First-principles data

* KLiTa2O6 (R3m): r²SCAN volume 15.4 Å3/atom
* AuCu2In (F-43m): rVV10 formation energy from the elements 0.02 eV/atom
* ordered LaAg2Al0.5Ga0.5 (R-3m): GGA-PBEsol density of states N(E) averaged over approximately EF ± 0.2 eV 0.401 states/eV per atom
* MgHg2N2 (P-3m1): PET-OMAD-S (machine-learned potential) GH 42.09 GPa, polycrystalline Young's modulus (Hill) 112.2 GPa, single-crystal elastic constant C11 156.4 GPa, single-crystal elastic constant C12 84.08 GPa, single-crystal elastic constant C13 87.09 GPa, single-crystal elastic constant C33 183.9 GPa
* Ba2ZrSnO6 (P4/mmm), ε_biax = -1.2% in the (001) plane: rigid-ion Morse (force field) volume 14.2 Å3/atom
* InLi3Se2 (Cmme): GGA-PBEsol volume 29.4 Å3/atom
* BaAlGe (P-6m2), +1.5% biaxial strain in the (0001) plane: GGA-PBE (remark: without LO-TO splitting) highest Γ-point phonon frequency 307 cm⁻¹
* HfNbN2 (P-6m2), with the lattice vectors of HfZrN2: GGA-PBEsol (remark: doubtful) ⟨vF⟩ 4.278 10⁵ m/s
* Fe3Co (Cmmm): LDA cell parameter a 2.743 Å, unit cell dimension b 3.900 Å, c-axis lattice parameter 7.799 Å, D_calc 9.013 g/cm3, average nearest-neighbor distance 2.382 Å
* BiCoO3 (R3c), +2% biaxial strain in the (0001) plane: LDA E_strained − E_unstrained 9.123 meV per atom, direction-averaged in-plane stress σip (positive for tension) 6.715 GPa
* Pb3ZrTi2O9 (Pmm2): GLLB-SC computed electronic band gap 3.65 eV
* ThInTe (P4/nmm), on the lattice of ThBiTe: GGA-PBEsol single-crystal elastic constant C33 75.92 GPa, single-crystal elastic constant C44 31.04 GPa, isotropic Poisson ratio (VRH) 0.268, polycrystalline P-wave velocity 3.318 km/s, vt (polycrystal) 1.868 km/s, Debye temperature from elastic wave velocities 198.8 K
* C11b moly disilicide, ε_biax = +2% in the (110) plane: GGA-PBE cell parameter a 3.237 Å, c-axis lattice parameter 8.028 Å, D_calc 6.007 g/cm3, average nearest-neighbor distance 2.615 Å, minimum first-shell distance around Si 2.615 Å, largest Si–ligand distance in the first coordination shell 2.697 Å; vs expt.: unstrained MoSi2 (C11b, I4/mmm): density = 6260 kg/m³; unstrained MoSi2 (tetragonal MoSi2-type, I4/mmm): a = 3.205, c = 7.845 Å (powder X-ray diffraction)
* CoAl3 (P4/mmm): RPBE minimum optical phonon frequency ω_min at the Γ point (imaginary modes negative) 92.27 cm⁻¹
* ordered GeS0.5Se0.5 (R-3m): GGA-PBEsol volume 20.2 Å3/atom
* Ge2SbAsTe5 (P3m1), ε_biax = -0.8% in the (0001) plane: rev-vdW-DF2 E_strained − E_unstrained 0.961 meV per atom, direction-averaged in-plane stress σip (positive for tension) -0.676 GPa
* ordered In0.625Ga0.375N (P-4), ε_biax = -0.5% in the (001) plane: PET-OMAD-S (machine-learned potential) volume 13.8 Å3/atom
* MoReSe4 (P-6m2), under 3 GPa: optB88-vdW density of states N(E) averaged over approximately EF ± 0.2 eV 0.493 states/eV per atom
* Ti3V2N5 (R-3m): LDA (remark: doubtful) density of states N(E) averaged over approximately EF ± 0.2 eV 0.517 states/eV per atom
* ordered LiTa0.5Nb0.5O3 (R3): GGA-PBE formation energy from the elements -2.70 eV/atom
* Fe2PtNi (Cmmm), uniaxial [001] strain of -3%: GGA-PBEsol total magnetic moment per atom 1.62 μB per atom
* SnGeSi6 (R3m), +3.6% biaxial strain in the (0001) plane: GGA-PBE minimum optical phonon frequency ω_min at the Γ point (imaginary modes negative) 94.37 cm⁻¹
* wurtzite GaSb (P63mc): PET-OMAD-S (machine-learned potential) single-crystal elastic constant C44 22.66 GPa
* CsHgSbSe3 (Cmc21), ε_biax = +1% in the (100) plane: LDA largest Cs–ligand distance in the first coordination shell 3.790 Å, lattice strain perpendicular to the (100) planes -0.601 %
* GdScO3 (gadolinium scandium oxide) (P3m1): GGA-PBE D_calc 6.394 g/cm3, average nearest-neighbor distance 2.179 Å, cell parameter a 3.585 Å, c-axis lattice parameter 5.836 Å, average Gd-site bond length (6 nearest neighbors) 2.342 Å; vs expt.: GdScO3 (perovskite, Pnma): density = 6.638 g/cm³ (from unit-cell volume)
* HfS3, sheet: MACE-MPA-0 (machine-learned potential) minimum optical phonon frequency ω_min at the Γ point (imaginary modes negative) 55.44 cm⁻¹
* AlCu (P-6m2), uniaxial [1-100] strain of -1%: GGA-PBE (remark: without LO-TO splitting) highest Γ-point phonon frequency 302 cm⁻¹
* rhodplumsite (Rh3Pb2S2), ε_biax = -1% in the (0001) plane: MACE-MPA-0 (machine-learned potential) volume 19.2 Å3/atom
* AlB5N6 (P-6m2): PBE+D3(BJ) volume 10.2 Å3/atom
* Ti4PdPt3Si4 (P-43m): GGA-PBEsol (remark: doubtful) hole effective mass mh* harmonically averaged over directions 0.797 m₀
* ordered CuIn0.75Ga0.25O2 (P-3m1): GGA-PBEsol formation energy from the elements -1.20 eV/atom
* Ga2S3 (digallium trisulfide) (P-3m1): LDA bulk modulus 50 GPa; vs expt.: Ga2S3 (Cc): bulk modulus = 47 GPa (powder, high-pressure X-ray diffraction)